Calculated properties

C₁₈H₁₂N₄ in P-1, No. 2, under 2 GPa pressure by r2SCAN+D3(BJ)-ATM => cell volume per atom 9 Å³ per atom; vs experiment: C18H12N4 (P-1) at ambient pressure: volume = 11.19 Å³/atom (295 K, diffraction)
ZnHg₂CdS₄ in C2, No. 5 by SevenNet-0 (machine-learned potential) => energy relative to the I-42m ordering -0.472 meV per atom
AlLaP₂O₆ in R-3m, No. 166, under 15 GPa pressure by r2SCAN meta-GGA => computed min. direct gap 3.647 eV
GaAgS₂ in P3m1, No. 156, uniaxially strained by -1.5% along [11-20] by HISS (remark: doubtful: the cells may differ in a second way, such as a distortion that only some of them made, so their differences needn't come from the stated change) => electron effective mass m* 0.53 m₀
FeWTa₂ in P4/mmm, No. 123, FM state by HSE06 hybrid DFT => net spin moment 0.3 Bohr magnetons per atom
SiTe2 in I4/mcm by DFT (PBEsol) => density of states N(E) averaged over approximately EF ± 0.2 eV 0.467 states/eV per atom
GaIn₃AsSb₃ in R3m, No. 160, (10-10) biaxial strain, ε = +1.6% by DFT (PBEsol) => energy relative to the unstrained structure 4.015 meV per atom, half-trace of the in-plane stress tensor (compression negative) 1.316 GPa
PtFe₈Cu in Cmmm, No. 65 by DFT (PBEsol) => density of states N(E) averaged over approximately EF ± 0.2 eV 0.916 states/eV per atom, near-EF spin polarization 13.22 %, largest local magnetic moment (spin contribution) 2.518 Bohr magnetons
AgAu₅Sb in P4/mmm, No. 123, (100) biaxial strain, ε = -4.5% by PET-OMat-S (machine-learned potential) => energy relative to the unstrained structure 23.58 meV per atom, half-trace of the in-plane stress tensor (compression negative) -4.354 GPa
CdB₂O₄ in I4/m, No. 87, uniaxially strained by -1.2% along [001] by GLLB-SC => hole effective mass (harmonic mean over directions) 1.569 m₀
Cu₄CoTa in F-43m, No. 216 by HSE06 hybrid DFT => cell volume per atom 12 Å³ per atom
HfW2CrN2 in P4mm by MACE-MPA-0 (machine-learned potential) => cell volume per atom 12 Å³ per atom